Formula & Symmetry & Case & Method & Remark & Result & experiment \\
\hline
La2Zn5In3 & P-4m2 & - & r2SCAN & - & density 7.128 g cm⁻³; mean nearest-neighbour distance 2.764 Å; unit cell dimension a 4.482 Å; c 11.01 Å; average In-site bond length (first coordination sphere) 2.802 Å & - \\
ZrGeO$_4$ & P4/nbm, no. 125 & under biaxial strain of +2% in the (001) plane & rev-vdW-DF2 & - & atomic volume 10.7 Å3/atom & unstrained ZrGeO4 (I41/a): volume 10.41 Å³/atom (diffraction) \\
A15 Nb$_3$Ir & - & under biaxial strain of -1.2% in the (111) plane & rMS-RPBEl & - & atomic volume 16.7 Å3/atom & unstrained Nb3Ir (Pm-3n): volume 16.92 Å³/atom (diffraction) \\
WC-type RuB & - & uniaxially strained by -1.6% along [11-20] & PBEsol & - & atomic volume 9.8 Å3/atom & - \\
Co$_2$IrNi$_3$Ga$_2$ & P-4m2, no. 115 & (001) in-plane biaxial strain of +1.5%, no out-of-plane cell relaxation & PBEsol & - & theoretical E$_{gap}$ 0.00 eV & - \\
TiTaCo$_2$Al$_4$ & Pmm2, no. 25 & under biaxial strain of -0.75% in the (010) plane & vdW-DF-C09 & - & N(E) within ~0.2 eV of E$_F$ 0.386 states/eV per atom & - \\
Cu1 P1 Te3 & Cmc2$_{1}$, #36 & - & MACE-MPA-0 (machine-learned potential) & without LO-TO splitting & highest-frequency Γ mode without LO–TO splitting 205 1/cm & - \\
Sr$_2$PtCd & R3m, no. 160 & - & optB86b-vdW & - & theoretical E$_{gap}$ 0.00 eV & - \\
Au3PdIn2 & P3m1 & - & HSE06 & - & N(E) within ~0.2 eV of E$_F$ 0.269 states/eV per atom & - \\
LaScAg$_2$Cd$_2$Sb$_4$ & P3m1, no. 156 & - & HSE06 & - & ΔE$_f$ -0.55 eV/atom & - \\
CdHgTiSe$_4$ & I-4, no. 82 & - & TM & - & reciprocal of the direction-averaged inverse hole effective mass 0.663 m_0 & - \\
wolframite-type MnMoO$_4$ & - & - & PBEsol & not the ground state & R(589 nm) 23.31 %; real part of the complex refractive index at 589 nm 2.056; imaginary refractive index (589 nm) 1.177; real part of the complex refractive index at 193 nm 1.652; imaginary refractive index (193 nm) 1.271 & MnMoO4 (C2/m): refractive index 2.11 (mean index, strongly birefringent) \\